Simulation summary

YGaN2 in P3m1 (-1.5% biaxial strain in the (11-20) plane) was studied in PBEsol (remark: doubtful), where its direction-averaged hole mass mh (harmonic mean) equals 2.095 mₑ.

Within PBEsol, RuTaAl2 in I4/mmm, no. 139 is found to have a density of states N(E) averaged over approximately EF ± 0.2 eV of 0.899 states/eV per atom, a mean magnitude of the group velocity on the Fermi surface of 4.377 10⁵ m/s, a VRH shear modulus G of 53.08 GPa, a VRH Young's modulus of 145.2 GPa, a c11 of 231.7 GPa and a c12 of 179.7 GPa.

wurtzite magnesium sulfide was studied in PBEsol, where its direction-averaged hole mass mh (harmonic mean) equals 0.644 mₑ.

Within PBE, fcc scandium dihydride is found to have a bulk modulus K of 103 GPa. Experimentally, it has a bulk modulus of 114 GPa.

Within PBEsol, AgAl3 in Pm-3m, no. 221 is found to have an atomic volume of 16.4 Å^3/atom.

YGa2 in P6/mmm, no. 191 was studied in LDA, where its atomic volume equals 19.6 Å^3/atom. As measured, it has a volume of 21.05 Å³/atom (diffraction).

Ti3AlB in Pm-3m, no. 221 was studied in PBEsol, where its density of states N(E) averaged over approximately EF ± 0.2 eV equals 0.594 states/eV per atom, its VRH shear modulus G equals 104.6 GPa, its VRH Young's modulus equals 250.1 GPa, its c11 equals 328.1 GPa, its c12 equals 41.46 GPa and its c44 equals 84.55 GPa.

wurtzite AlP in P63mc was studied in PBEsol, where its c13 equals 45.94 GPa, its c33 equals 171.8 GPa, its c44 equals 35.91 GPa, its isotropic Poisson ratio (VRH) equals 0.283, its empirically estimated Vickers hardness equals 6.652 GPa and its polycrystalline longitudinal sound velocity equals 7.871 km s⁻¹. Experimentally, AlP (F-43m) has a microindentation hardness of 5.5 GPa.

rhombohedral antimony in R-3m, no. 166 (at 2 GPa) was studied in PBEsol, where its relative volume change equals -3.948 %.

Within rev-vdW-DF2, SiOs in Pm-3m is found to have a density of states N(E) averaged over approximately EF ± 0.2 eV of 0.151 states/eV per atom, a VRH shear modulus G of 129.3 GPa, a VRH Young's modulus of 337.5 GPa, a c11 of 574.0 GPa, a c12 of 145.4 GPa and a c44 of 91.05 GPa.

Within PBEsol, AuIn2 in Fm-3m, no. 225 (under biaxial strain of -3% in the (001) plane, other dimensions fixed) is found to have a density of states N(E) averaged over approximately EF ± 0.2 eV of 0.314 states/eV per atom, a mean magnitude of the group velocity on the Fermi surface of 11.92 10⁵ m/s, a Drude plasma energy ħω_p averaged over directions of 7.709 eV, an intraband plasma frequency ωp (E ∥ ab) of 7.599 eV, an intraband plasma energy for polarisation parallel to the c axis of 7.923 eV and a ρ0λ averaged over transport directions of 10.79 10⁻¹⁶ Ω m².

Ag2CuAl in I-4m2, no. 119 was studied in r²SCAN, where its softest optical mode frequency at q = 0 (negative if unstable) equals 104.2 cm-1.

Within PBEsol, MgAg in Pm-3m, no. 221 (with the lattice vectors of YAg) is found to have a density of states N(E) averaged over approximately EF ± 0.2 eV of 0.331 states/eV per atom and a mean magnitude of the group velocity on the Fermi surface of 12.74 10⁵ m/s.

AlBAs2 in P-4m2, no. 115 was studied in PET-OMat-S (machine-learned potential), where its atomic volume equals 18.6 Å^3/atom.

Within HSE06, marcasite-type iron diselenide in Pnnm, no. 58 ((100) plane strained biaxially by -1.2%) is found to have a theoretical lowest direct bandgap of 2.045 eV.

zinc-blende boron phosphide (uniaxial [111] strain of -1.2%) was studied in PBEsol, where its atomic volume equals 11.4 Å^3/atom. Experiment gives unstrained BP (F-43m) a volume of 11.68 Å³/atom (diffraction).

ZrCd2Al in Fm-3m, no. 225 was studied in PBEsol (remark: without LO-TO splitting), where its ω_max(Γ) equals 184 cm-1.

Ni3Si in Pm-3m (at 1.5 GPa) was studied in AM05, where its atomic volume equals 10.2 Å^3/atom.

Within LDA, CaGaO in P4/nmm, no. 129 (remark: doubtful) is found to have a density of states N(E) averaged over approximately EF ± 0.2 eV of 0.163 states/eV per atom.

AlTi in P6_3/mmc, no. 194 was studied in PBEsol, where its electron-phonon resistivity at 300 K equals 38.2 uOhm cm. As measured, AlTi (phase not stated) has a resistivity of 48.5 μΩ cm (fused sample).

rock-salt CsF in Fm-3m (-2% biaxial strain in the (001) plane) was studied in r²SCAN, where its conduction-band effective mass equals 0.58 mₑ.

Within LAK, cubic zinc sulphide is found to have a conduction-band effective mass of 0.21 mₑ. In the lab, it shows an electron mass of 0.3 m_e (zincblende, 298 K).

Within PBEsol, IrRu5 in P-6m2, no. 187 is found to have an electron-phonon resistivity at 300 K of 7.1 uOhm cm.

TiWN in P3m1 was studied in PBEsol, where its bulk modulus K equals 273 GPa.

Within rev-vdW-DF2, matlockite-type PbFI is found to have a direction-averaged hole mass mh (harmonic mean) of 0.804 mₑ.

NaNbS2 in P63/mmc was studied in PBEsol (remark: without LO-TO splitting), where its ω_max(Γ) equals 419 cm-1.

chalcopyrite copper indium sulfide was studied in PBEsol (remark: without LO-TO splitting), where its ω_max(Γ) equals 319 cm-1. Measurements on CuInS2 (I-42d) find a highest zone-centre phonon of 328 cm⁻¹ (infrared spectroscopy).

hcp Mg in P63/mmc was studied in PET-OMAD-S (machine-learned potential), where its c44 equals 18.29 GPa, its highest Γ-point phonon frequency of the simulation cell equals 250.6 cm-1, its isotropic Poisson ratio (VRH) equals 0.266, its polycrystalline longitudinal sound velocity equals 5.854 km s⁻¹, its S-wave velocity of the polycrystalline material equals 3.303 km s⁻¹ and its θD from the mean sound velocity equals 388.0 K. In experiments on Mg (P63/mmc), the C44 is 16.4 GPa (hcp, single crystal), the Poisson's ratio is 0.29 (>99% pure), the longitudinal speed of sound is 5.74 km/s, the transverse speed of sound is 3050 m/s (mean value) and the Debye temperature is 405 K (hcp, calorimetric, low-temperature limit (0 K)).

In2GaN3 in P-3m1, no. 164 was studied in PBE, where its atomic volume equals 11.9 Å^3/atom.

TiRuAgAl in I-4m2, no. 119 was studied in PBEsol, where its ρ0 × λ (∥ c) equals 18.34 10⁻¹⁶ Ω m².

beta-magnesium silicide (uniaxial [111] strain of +0.8%) was studied in WC, where its E_strained − E_unstrained equals 0.444 meV/atom and its longitudinal stress in uniaxial tension (+) or compression (−) equals 0.848 GPa.

Al3PAs2 in P3m1 (+2% biaxial strain in the (10-10) plane, other dimensions held) was studied in WC, where its theoretical electronic band gap equals 1.23 eV.